Simulation summary

compound; symmetry; system; method; remark; result; experiment
Ag5Zr; P4/mmm; -; r2SCAN+rVV10; -; cell volume per atom 17.7 Å³ per atom; -
Pb2RuNaO6; R3; -; DFT (PBEsol); -; magnetic moment 0.10 μB/atom; -
VCuAu2Te4; P-42m; -; DFT (PBEsol); doubtful; "average electronic part of the relative permittivity 13.22; long-wavelength refractive index n_∞ averaged over polarisation directions 3.636"; -
CaO; P63mc; -; EV93; -; "average electronic part of the relative permittivity 3.113; long-wavelength refractive index n_∞ averaged over polarisation directions 1.764; signed birefringence (n_ε − n_ω) 0.009"; "CaO (NaCl type, Fm-3m): refractive index 1.84 (average over various wavelengths); CaO (rocksalt, Fm-3m): electronic permittivity 3.33"
Al2SrTe4; P4/nbm; -3% (110) biaxial strain; r2SCAN meta-GGA; -; strain perpendicular to the (110) plane 1.959 %; -
MnAs4; P-1; -; r2SCAN+rVV10; -; cell volume per atom 17.9 Å³ per atom; -
InTlSr2Cl2Br4; Pm; -; vdW-DF3-opt1; -; m_e* 0.88 m_e; -
VTi2Si2; P4/mbm; uniaxially strained by -0.5% along [110]; DFT (PBEsol); -; cell volume per atom 14.1 Å³ per atom; -
Pt5Fe; Cmmm; -; HSE06 hybrid DFT; without LO-TO splitting; highest phonon wavenumber at q = 0 (without LO–TO splitting) 205 cm⁻¹; -
HfTi5Mo2Ga4; C2/m; -; r2SCAN meta-GGA; -; average DOS within approximately ±0.4 eV of the Fermi level 0.523 states/eV per atom; -
MgCd2S2Se; I-4m2; -; r2SCAN0; -; computed minimum direct band gap 3.344 eV; -
MoAsP; C2/m; -; r2SCAN meta-GGA; -; "average DOS within approximately ±0.2 eV of the Fermi level 0.356 states/eV per atom; Voigt–Reuss–Hill shear modulus 99.92 GPa; E_VRH 248.3 GPa; Voigt-Reuss-Hill Poisson ratio ν_VRH 0.243; polycrystalline longitudinal elastic wave velocity v_l 6.479 km s⁻¹; transverse elastic wave velocity in the polycrystal 3.776 km s⁻¹"; -
V2ZrHf3N6; P-6m2; at the lattice parameters of Hf3ZrNb2N6; DFT (PBEsol); -; electron-phonon resistivity at 300 K 114.2 μΩ cm; -
Lu2OSeF2; R-3m; -; r2SCAN meta-GGA; -; cell volume per atom 14.7 Å³ per atom; -
V2W2CN3; Pm; at the lattice parameters of Nb2V2CN3; r2SCAN+rVV10; -; computed VBM–CBM gap 0.00 eV; -
ordered Cs2S0.5Se0.5; R-3m; -; DFT (PBEsol); -; incompressibility 15 GPa; -
InCu5P; P4/mmm; -; HSE06 hybrid DFT; -; computed VBM–CBM gap 0.00 eV; -
CdZnS2; P-4m2; +1.6% uniaxial strain along [001]; r2SCAN meta-GGA; -; "lattice parameter a 3.930 Å; unit-cell parameter c 5.801 Å; density 4.484 g/cm^3; mean distance to the closest neighbouring atom 2.400 Å; shortest center-to-vertex distance in the Zn coordination polyhedron 2.355 Å; maximum first-shell bond length around zinc 2.355 Å"; -
ordered Ga0.25Al0.75N; P-4m2; +1% (100) biaxial strain; evGW0@PBEsol; -; computed minimum direct band gap 4.851 eV; Ga0.25Al0.75N (alloy, wurtzite, P63mc): band gap 5.25 eV (film, 300 K, deep-UV photoluminescence)
Mg4CdS4Se; I-4m2; -1.5% (110) biaxial strain; DD-r2SCANH; -; computed VBM–CBM gap 4.57 eV; -
Zn4SnS5; I4/mmm; -; PET-OMAD-S (machine-learned potential); without LO-TO splitting; highest phonon wavenumber at q = 0 (without LO–TO splitting) 306 cm⁻¹; -
B3Al2P2Sb3; R3m; -; r2SCAN meta-GGA; -; m_e* 0.34 m_e; -
Hf3Rh2Cu; P4/mmm; -; r2SCAN meta-GGA; -; formation enthalpy -0.64 eV/atom; -
HfMo2NbN4; Pmm2; -; r2SCAN meta-GGA; -; "density 10.23 g/cm^3; mean distance to the closest neighbouring atom 2.181 Å; lattice parameter a 2.964 Å; unit-cell edge length b 5.565 Å; unit-cell parameter c 5.110 Å; average of the 6 shortest interatomic distances from the Mo site 2.203 Å"; -
ordered Mg0.75Cd0.25S; R-3m; at the lattice parameters of Mg3ZnS4; HSE06 hybrid DFT; -; computed VBM–CBM gap 2.97 eV; -
In2Ni; Fm-3m; -; DFT (PBEsol); -; "average DOS within approximately ±0.2 eV of the Fermi level 0.446 states/eV per atom; average Fermi velocity 9.667 10⁵ m/s; Voigt–Reuss–Hill shear modulus 39.42 GPa; E_VRH 103.7 GPa; c11 153.0 GPa; c12 63.44 GPa"; -
Sc2S2Te; R3m; -; DFT-LDA; -; formation enthalpy -1.72 eV/atom; -
NiRhMo; P6_3/mmc; -; HSE06 hybrid DFT; doubtful; frequency of the lowest Γ-point optical mode (negative values denote imaginary frequencies) -48.55 cm⁻¹; -
rock-salt PbSe; Fm-3m; uniaxially strained by -3.6% along [111]; B3LYP; -; cell volume per atom 30.8 Å³ per atom; unstrained PbSe (Fm-3m): volume 28.67 Å³/atom (298 K, diffraction)
K3TaSeTe3; R3m; -; MACE-MPA-0 (machine-learned potential); without LO-TO splitting; highest phonon wavenumber at q = 0 (without LO–TO splitting) 271 cm⁻¹; -
ordered Ba0.5Sr0.5Te; P4/mmm; at a pressure of 3 GPa; PET-OMAD-S (machine-learned potential); -; cell volume per atom 36.3 Å³ per atom; -
InRb3I4; Cmmm; -; DFT (PBEsol); doubtful; reciprocal of the direction-averaged inverse hole effective mass 3.818 m_e; -